First-principles data

SnPt2Hf2Ge (10-14) surface (R3m); r2SCAN+rVV10 (remark: may be polar); surface energy γ: 2.27 J m-2
Y5Si3 (P63/mcm); r2SCAN; heat of formation: -0.78 eV/atom
SnCdSe2 (Pnma); r2SCAN; ion-clamped dielectric constant (r²SCAN): 8.81
As2TeS2 (P2_1/c); r2SCAN+rVV10; modulus of elasticity in shear: 14 GPa; elastic modulus: 34 GPa
Au14Ba13As14 (01-11) surface (P-3); r2SCAN; work function Φ: 3.49 eV
Al2CS (P-4m2); r2SCAN; modulus of elasticity in shear: 74.6 GPa; elastic modulus: 186 GPa
PtLi2Si (F-43m); HSE06; calculated electronic band gap: 0.00 eV
ZnCN2 (I-42d); HSE06; calculated direct band gap: 4.50 eV; ρ: 5.77 g/cc; energy relative to the most stable decomposition products: 376 meV/atom
ordered In0.5Ga0.5S (001) surface (Cmc2_1); r2SCAN+rVV10; surface energy γ: 0.13 J m-2
Li4Hg2Al2SiS9 (C2); HSE06; calculated electronic band gap: 3.04 eV
Zr3SiO8 (I-42m); HSE06; calculated direct band gap: 5.86 eV; calculated electronic band gap Eg with SOC included: 5.65 eV
Sr4Sb2O (I-42d), H_{i} defect; r2SCAN, against HSE06's band edges; donor level below the CBM: 0.57 eV; trap depth of the deepest defect level, relative to the nearest band edge: 0.56 eV; acceptor charge transition level referenced to the VBM: 0.56 eV; defect formation energy of interstitial hydrogen in the +1 charge state for EF at the top of the valence band: 0.52 eV
Sn6CrGe6Te13 (P1); PBEsol; V/N: 27.9 Å³/atom
titania (TiO2) (Pm-3m), (211) facet; r2SCAN+rVV10; surface energy γ: 1.26 J m-2 [experiment: TiO2 (rutile, P42/mnm): mean surface energy = 2.2 J/m² (calorimetry)]
LiMoO2 (R-3m); r2SCAN+U; magnetic moment per atom: 0.00 Bohr magnetons per atom
ZnCdAgTe3 (001) surface (C2/m); r2SCAN+rVV10; work function Φ: 6.24 eV
charge-ordered V2AlO4, pH: 7; a Pourbaix diagram (r2SCAN, with tabulated energies of ions and oxides); thermodynamic driving force for aqueous decomposition at pH 7 and a potential of 1.23 V: 0.74 eV/atom; proportion of atoms other than O and H forming aqueous or gaseous species at 1.23 V and pH 7: 50 %; Pilling–Bedworth ratio for the O-containing solids formed at pH 7 and 1.23 V: 1.0
Ni5Pt3 (Cmmm), (221) surface; r2SCAN; work function Φ: 4.97 eV
IrMnSi (Pnma); r2SCAN; heat of formation: -0.71 eV/atom
PdRuSc2 (Pmma); r2SCAN; heat of formation: -0.81 eV/atom
Rb2SiBr4 (010) surface (P2_1/m); r2SCAN; surface energy γ: 0.10 J m-2
alpha-dibasic strontium phosphate, carriers: electrons; HSE06; HSE06 electron effective mass along the lightest direction: 0.47 mₑ; HSE06 electron effective mass along the heaviest direction: 0.51 mₑ; assured electron density-of-states effective mass (HSE06): 0.49 mₑ; HSE06 Fermi surface complexity factor for electrons: 1; assured n-type complexity factor calculated with the HSE06 hybrid functional: 1; smallest HSE06-calculated vertical energy difference between the electron band and the next band near the CB edge: 1.62 eV
chalcopyrite ZnGeP2 (I-42d); HSE06+D3; magnetic moment per atom: 0.00 Bohr magnetons per atom
Zr3N2Se2 (P6_3/mmc); r2SCAN; V/N: 17.3 Å³/atom